Computed values

lithium bismuthate in R-3c
functional: TPSS
calculated band gap: 0.61 eV
lab value: LiBiO3 (Pccn): band gap = 1.63 eV

SnHfO4(010) slab in Cmmm, thickness t = 13.7 Å
functional: SevenNet-l3i5 (machine-learned potential)
surface energy σ: 1.10 J m⁻²

Pt3V in Pm-3m, iron substituting for vanadium (Fe(V)), substituted fraction x = 1/8
functional: DFT (PBE)
lattice parameter a: 3.917 Å
average bond length at the dopant site (12 nearest neighbors): 2.781 Å
relative change in mean atomic volume: -0.142 %

Ga2Al2As3Sb in R3m, (11-20) surface, 8.3 Å film
functional: DFT (PBE)
mean NN distance: 2.497 Å
slab thickness between the outermost nuclei: 7.377 Å
minimum distance between any two atoms: 2.453 Å

W2MoS3Se3 in Cm, sheet, 1 layer
functional: PBE0@PBE
calculated direct band gap: 2.951 eV

cadmium(II) chloride, ultrathin sheet
functional: DFT (PBEsol)
lattice parameter a: 3.815 Å
thickness between the outermost atoms: 2.876 Å

ordered BaZr0.5Ti0.5O3 in Fm-3m, neutral barium monovacancy (V(Ba)), 40-site supercell
functional: r2SCAN meta-GGA
remark: doubtful: the moment doesn't fit the electron count, so bands are partly filled on this k-mesh
net spin magnetisation per cell: 0.667 μB
largest atomic spin magnetic moment: 0.032 μB

alpha-GeSe in Pnma, sheet, 4 layers
functional: rev-vdW-DF2
IP: 4.73 eV
lab value: GeSe (orthorhombic (GeS-type, Pnma)): ionisation energy = 5.47 eV (photoemission)

Cd3SSeTe in P3m1, neutral interstitial selenium (Se(i)), 24-site supercell
functional: HSE06 hybrid DFT
calculated widest band gap in the vicinity of the Fermi level: 1.052 eV
calculated electronic gap between occupied and empty levels: 1.052 eV

BAl5N6 in R3
functional: DFT (PBE)
lattice parameter a: 5.269 Å
c: 14.62 Å

Sn8AuNi(010) slab in C222, thickness t = 11.4 Å
functional: DFT (PBEsol)
WF: 4.04 eV

FeSi-type RuSi in P213
functional: PW91
calculated direct band gap: 0.319 eV
lab value: band gap = 0.31 eV (activated resistivity)